Tl2NpPuSe4 [P2/m] by HSE06 -> theoretical bandgap 1.8 eV
Ta4Au [Fmmm] by r2SCAN -> ΔH_f 0.0 eV per atom
Sc3VPt12 [P4/mmm] by r2SCAN -> V/N 16 Å3/atom
Tl2GeSe3 [P-1] by r2SCAN+rVV10 -> shortest Ge–Se bond length 2.31 Å, shortest Tl–Se bond length 3.08 Å
monoclinic Zn2Pd3Sc2 [C2/m] by r2SCAN -> intraband plasma frequency 4.31 eV, v_F,rms 4.99 ×10⁵ m/s, bulk resistivity × electron mean free path 14.5 ×10⁻¹⁶ Ω m², minimum plasma frequency 3.68 eV, maximum plasma energy ħω_p 4.92 eV, product of resistivity and electron mean free path along the most favourable axis 11.6 ×10⁻¹⁶ Ω m²
orthorhombic ThBa3Se5S2 [Imm2] by HSE06 -> theoretical direct band gap 2.62 eV, theoretical band gap with SOC 2.43 eV, theoretical SOC-corrected minimum direct gap 2.57 eV
CrSBr [Pmmn] by r2SCAN+rVV10 -> μ_0M 0.52 T; vs lab value: saturation moment per atom = 0.9167 μB (orthorhombic layered van der Waals, single crystal, in a saturating field, magnetization)
monoclinic LaRb3Br6 [P21/c] by r2SCAN+rVV10 shifted to the HSE06 gap -> direct absorption onset at α = 1 μm⁻¹ 5.92 eV, theoretical absorption threshold measured from the band-gap energy 0.09 eV, direct absorption onset at α = 10 μm⁻¹ 6.00 eV, linear absorption coefficient (direct transitions, 589 nm) 0.00 per μm, ideal solar conversion efficiency of a 0.5 micron thick PV cell without phonon-assisted absorption 0.0 %
CsK2TlBr6 [R3] by HSE06 -> theoretical direct band gap 3.02 eV, theoretical band gap with SOC 2.82 eV, theoretical SOC-corrected minimum direct gap 2.90 eV
monoclinic GaBaLiAs2 [C2/m] by r2SCAN shifted to the HSE06 gap -> refractive index along the b axis at 589 nm 3.52, 589 nm index of refraction with vibration direction approximately normal to (100) 3.55, principal refractive index at 589 nm (axis inclined 7° to c) 3.80
monoclinic ZnAgSr [C2/m] by r2SCAN -> C_abs/V of a small sphere in water (400–700 nm) 26 μm²/μm³, C_abs/V of a small sphere in water (700–1350 nm) 5.7 μm²/μm³
PdIrSe4 [P2/m] by r2SCAN+rVV10 -> unscreened Drude plasma energy 3.48 eV, minimum unscreened plasma energy over polarizations 2.51 eV, lowest-energy plasmon 5.74 eV, plasmonic figure of merit −ε′/ε″ at 633 nm 0.04, solar absorptivity of the opaque material 44 %, luminous transmittance of a 10 nm thick film 24 %